Simulation summary

Formula & Space group & Case & observed & Theory & Remark & Result \\
\hline
In5Sb4As & R3m & -1.5% uniaxial strain along [0001] & - & DFT-LDA & - & density of states within about 0.2 eV of the Fermi level 0.039 states/eV per atom \\
delafossite CuRhO$_{2}$ & R$\bar{3}$m & - & - & DFT (PBEsol) & - & lowest optical phonon at the zone centre (negative if imaginary) 135.9 cm⁻¹ \\
tetragonal Al$_{5}$P$_{2}$As$_{2}$Sb & I$\bar{4}$m2 & - & - & GFN1-xTB (tight binding) & - & lowest optical phonon at the zone centre (negative if imaginary) -36.95 cm⁻¹ \\
tetragonal LaFeSi & I4$_{1}$md & - & - & DFT (PBE) & - & formation energy -0.38 eV per atom \\
tetragonal LiLaP$_{2}$O$_{7}$ & I$\bar{4}$m2 & - & - & MACE-MPA-0 (machine-learned potential) & - & lowest optical phonon at the zone centre (negative if imaginary) 110.2 cm⁻¹ \\
monoclinic RuPdNi$_{2}$Ge$_{4}$ & Pm & +1.5% biaxial strain in the (100) plane & - & DFT (PBE) & - & volume 15.0 Å³ per atom \\
tetragonal Mn$_{6}$SiSnC$_{2}$ & P4/mmm & +2.4% biaxial strain in the (001) plane, other dimensions held & - & DFT (PBEsol) & doubtful & energy relative to the unstrained cell 22.64 meV/atom \\
orthorhombic Sr$_{2}$HfZrO$_{6}$ & Pmm2 & - & - & MACE-MPA-0 (machine-learned potential) & - & shear modulus (Hill average) 59.93 GPa; Young's modulus (Hill average) 157.6 GPa; Poisson's ratio (Hill average) 0.315; longitudinal speed of sound in a polycrystal 5.996 km/s; transverse speed of sound in a polycrystal 3.117 km/s; elastic Debye temperature 425.3 K \\
orthorhombic Hf$_{2}$TiMoSi$_{4}$ & Pmmm & - & - & PW91 & - & density of states within about 0.2 eV of the Fermi level 0.599 states/eV per atom \\
cuprite-type Ag$_{2}$O & - & - & band gap 1.2 eV & HSE06 hybrid DFT & - & calculated band gap 1.12 eV \\
tetragonal Be$_{12}$Pt & I4/mmm & +2.25% uniaxial strain along [001], other dimensions held & - & r2SCAN meta-GGA & - & density of states within about 0.4 eV of the Fermi level 0.144 states/eV per atom; energy relative to the unstrained cell 4.215 meV/atom; uniaxial stress, positive in tension 6.850 GPa \\
Fe2PtNi & Cmmm & -2% biaxial strain in the (010) plane & - & EAM (force field) & - & volume 11.7 Å³ per atom \\
tetragonal CaNaO$_{2}$ & P4/mmm & - & - & SevenNet-0 (machine-learned potential) & - & lowest optical phonon at the zone centre (negative if imaginary) 150.8 cm⁻¹ \\
monoclinic Pt$_{2}$Ni$_{2}$SiGe$_{3}$ & Pm & - & - & PET-OMat-S (machine-learned potential) & - & volume 14.8 Å³ per atom \\
face-centered cubic Sn & - & - & - & DFT (PBE) & doubtful & mean Fermi velocity 14.21 10⁵ m/s \\
tetragonal Sr$_{2}$HfTiO$_{6}$ & I4/m & +2.25% biaxial strain in the (001) plane, other dimensions held & - & DFT (PBE) & - & mean distance to the nearest neighbour 2.152 Å; shortest distance from Ti to its first shell of neighbours 1.978 Å; longest distance from Ti to its first shell of neighbours 2.023 Å \\
tetragonal MnFePtNi$_{5}$ & P4/mmm & - & - & vdW-DF-cx & - & density of states within about 0.2 eV of the Fermi level 0.825 states/eV per atom; spin polarisation near the Fermi level -30.95 %; largest spin moment on one atom 3.276 μB \\
tetragonal ZnBiAlS$_{4}$ & I$\bar{4}$ & - & - & DFT-LDA & - & volume 22.9 Å³ per atom \\
MnFeGe2 & P21 & - & - & DFT (PBE) & - & net magnetic moment 0.78 μB per atom \\
thortveitite-type Mn$_{2}$V$_{2}$O$_{7}$ & - & - & volume 12.85 Å³/atom (diffraction) & vdW-DF & - & volume 13.2 Å³ per atom \\
Rb2KAsF6 & Fm-3m & - & - & HSEsol & - & calculated band gap 5.86 eV \\
GeBiSbTe4 & Cm & - & - & rev-vdW-DF2 & - & volume 31.9 Å³ per atom \\
orthorhombic Zr$_{3}$Si$_{3}$N$_{8}$ & Imm2 & - & - & DFT (PBE) & - & mean electron effective mass 0.52 electron masses \\
GaAlPAs & P3m1 & +1% biaxial strain in the (0001) plane & - & HSE06@PBE & - & calculated smallest direct gap 1.809 eV \\